DFT results

crystal  symmetry  functional  result  expt.
PbVO$_{3}$Cl  Pnma  optB86b-vdW  lattice parameter a 10.073 Å; lattice constant b 5.274 Å; c-axis lattice parameter 7.150 Å  a = 10.058, b = 5.289, c = 7.187 Å (single crystal, 298 K, single-crystal X-ray diffraction, on the paper's own axes)
cubic ThO$_{2}$  -  vdW-DF-cx  single-crystal elastic constant C33 365 GPa; single-crystal elastic constant C44 77.9 GPa; single-crystal elastic constant C66 77.9 GPa  C44 = 79.7 GPa (cubic, single crystal, 298 K)